DFT results

Formula	Symmetry	Case	Functional	Remark	Result	experiment
Fe1 Ir6 Pt1	P4/mmm	-	DFT (PBE)	-	cell parameter a 3.866 angstrom; lattice constant c 7.677 angstrom; theoretical density 20.32 g/cm^3; average distance from each atom to its closest neighbor 2.697 angstrom	-
BST50	Amm2	-2.4% equibiaxial strain in (001)	DFT (r2SCAN)	without LO-TO splitting	highest-frequency Γ mode without LO–TO splitting 796 1/cm	-
Cu4 Nb2 Ta1 Ti1	P4mm	pressure: 8 GPa	DFT (PBEsol)	-	density of states within about 0.2 eV of the Fermi energy 0.757 states/eV per atom	-
Sc2Se2Te	-	sheet	DFT (PBE)	doubtful	IP 5.36 eV	-
Cu1 Ni1 Rh4 S8	F-43m	-	revPBE	doubtful: it includes the strain energy of another functional's geometry	ΔEf -0.38 eV/atom	-
Cd1 S3 Se3 Sn3 Zn2	P31m	-	PET-OMAD-S (machine-learned potential)	-	lowest optical-branch frequency at the BZ center (negative for an imaginary mode) 25.88 1/cm	-
Ge4 S1 Se3	Pm	-	rSCAN	-	me* 0.25 m_e	-
stannite-type CZTSe	-	+1.6% (001) biaxial strain, out-of-plane dimension fixed	DFT (PBEsol)	-	strain energy per atom 4.586 meV per atom; average in-plane stress (tensile positive) 2.095 GPa	-
α-selenium monobromide	-	+1.6% (010) biaxial strain, out-of-plane dimension fixed	rev-vdW-DF2	-	average distance from each atom to its closest neighbor 2.398 angstrom; shortest Br–neighbor distance in the first coordination shell 2.463 angstrom; maximum first-shell bond length around bromine 2.463 angstrom	-
Cd1 S1 Se1 Zn1	Pmm2	+0.75% equibiaxial strain in (100)	HSE06@PBE	-	calculated lowest direct band-gap energy E_dir 1.849 eV	Cd0.5Zn0.5S0.5Se0.5 (wurtzite, P63mc): band gap = 2.43 eV (film, 300 K, optical transmission)
F1 S3 Sc1 Sr2	I4mm	-	SevenNet-0 (machine-learned potential)	-	ΔEf -2.29 eV/atom	-
Hf1 Mo2 N4 Zr1	Pmm2	+2% equibiaxial strain in (001)	DFT (r2SCAN)	-	cell parameter a 3.057 angstrom; b 5.677 angstrom; lattice constant c 5.141 angstrom; theoretical density 9.635 g/cm^3; average distance from each atom to its closest neighbor 2.219 angstrom; shortest N–neighbor distance in the first coordination shell 2.201 angstrom	-